Calculated properties

BaCo2H6 (P6/mmm); HSE12; highest spin moment of any atom 1.530 μB
Mg4MnSe4Te (I-4); DFT (r2SCAN); highest spin moment of any atom 4.476 μB; orbital magnetic moment μL of the most magnetic species 0.011 μB
NaCuMnTeSe (P3m1); DFT-PBEsol; highest spin moment of any atom 3.978 μB
CrGa (Fd-3m); r2SCAN+rVV10; highest spin moment of any atom 3.256 μB
ScAgCu2F8 (I-4), (001) in-plane biaxial strain of +2.4%; DFT-PBEsol; highest spin moment of any atom 0.668 μB; strain-induced change in total energy 7.161 meV/atom; mean biaxial stress (tension positive) 3.921 GPa
CuS2C2O6F6 (P-1); HSE06+D3(BJ); highest spin moment of any atom 0.815 μB
Na2PuCl6 (C2/m); PBEsol+U+D4; highest spin moment of any atom 4.006 μB
Li5CoSeO2 (P4/mmm); DD-r2SCANH; highest spin moment of any atom 1.956 μB
PrTiGe (P4/nmm), +0.8% biaxial strain in the (100) plane; DFT-PBEsol; highest spin moment of any atom 2.063 μB; strain-induced change in total energy -6.525 meV/atom; mean biaxial stress (tension positive) 0.918 GPa
MnIr2Ge (Fm-3m), on the lattice of ZnIr2Ge; DFT-PBEsol; highest spin moment of any atom 3.595 μB
LiFeBr2I2 (C2), (001) in-plane biaxial strain of -0.75%; DFT-PBEsol; highest spin moment of any atom 3.566 μB; strain-induced change in total energy 0.186 meV/atom; mean biaxial stress (tension positive) -0.121 GPa
HfFe2O (Cmmm), spins up-up-down; DFT (r2SCAN); highest spin moment of any atom 2.957 μB; energy relative to the FM-initialized state 46.86 meV per Fe atom
BaLaFeBiO6 (Cm); HSE12s; highest spin moment of any atom 4.213 μB
ZnV2O4 (R3m), ferromagnetic (11-20) sheets with alternating magnetization; hybrid DFT (HSE06); highest spin moment of any atom 1.741 μB [measured: ZnV2O4 (spinel): ordered moment = 0.6 μB (for V, approximate, below Néel temperature)]
MnPd3 (P63/mmc); hybrid DFT (HSE06); highest spin moment of any atom 4.486 μB [measured: MnPd3 (tetragonal, I4/mmm): ordered moment = 4.1 μB (for Mn, 77 K)]
Au7AgCoSn3 (Imm2); optPBE-vdW; highest spin moment of any atom 1.248 μB
C4H12Br4FeP (F-43m), at 0.5 GPa; DFT (r2SCAN); highest spin moment of any atom 3.830 μB
MnSe (P-3m1), +1% biaxial strain in the (0001) plane; mTASK; highest spin moment of any atom 4.558 μB
orthorhombic neodymium gallium oxide; DFT-PBEsol; highest spin moment of any atom 2.831 μB [measured: ordered moment = 1.1 μB (for Nd, roughly, below about 1 K, by neutron diffraction, on a powder)]
spinel nickel orthogermanate, uniaxial strain ε = +1.5% along [110]; hybrid DFT (HSE06); highest spin moment of any atom 1.714 μB; strain-induced change in total energy 1.696 meV/atom; uniaxial stress σ (positive in tension) 3.653 GPa [measured: unstrained Ni2GeO4 (spinel, Fd-3m): ordered moment = 2.2 μB (for Ni, neutron diffraction)]
cubic FeBiO3; vdW-DF (remark: not the ground state); highest spin moment of any atom 3.647 μB [measured: FeBiO3 (R3c): ordered moment = 3.9 μB (for Fe, give or take 0.2, including the spin that spreads onto neighbouring oxygen, at 5 K, by inelastic neutron scattering, on a single crystal)]
FeTlO3 (R-3); hybrid DFT (HSE06); highest spin moment of any atom 2.873 μB
Li2CoCrO4 (C2/m), +1.5% uniaxial strain along [001], other dimensions held; hybrid DFT (HSE06); highest spin moment of any atom 2.824 μB
rhodochrosite (MnCO3) (R-3c), -2% uniaxial strain along [0001]; DFT-PBEsol; highest spin moment of any atom 4.446 μB; strain-induced change in total energy 1.303 meV/atom; uniaxial stress σ (positive in tension) -1.773 GPa [measured: unstrained MnCO3 (calcite, R-3c): ordered moment = 5 μB (for Mn)]
La4MnPdN4 (Cmmm); DFT-PBEsol (remark: doubtful: two programs disagree under PBEsol); highest spin moment of any atom 2.748 μB
LaFeO3 (Imma), -1.6% biaxial strain in the (001) plane; hybrid DFT (HSE06); highest spin moment of any atom 4.178 μB; strain-induced change in total energy 6.051 meV/atom; mean biaxial stress (tension positive) -5.118 GPa [measured: unstrained LaFeO3 (Pnma): ordered moment = 4.6 μB (for Fe)]
TlCoF6 (R-3); PBEsol+SOC; highest spin moment of any atom 3.060 μB; max. abs. orbital moment on a single atom 0.229 μB
V2Sn3Se10 (C2/m); HSEsol; highest spin moment of any atom 1.733 μB
V2InO6 (C2/m), (001) in-plane biaxial strain of +2.25%; hybrid DFT (HSE06); highest spin moment of any atom 0.586 μB
Sr3RuO6 (C2/m); hybrid DFT (HSE06); highest spin moment of any atom 1.452 μB
cubic perovskite TlNiF3, (110) in-plane biaxial strain of +2%; DFT-PBEsol; highest spin moment of any atom 1.562 μB; strain-induced change in total energy 4.567 meV/atom; mean biaxial stress (tension positive) 2.687 GPa
Na3RuF7 (Cm), lattice fixed to that of Ag3RuF7; DFT (r2SCAN); highest spin moment of any atom 1.636 μB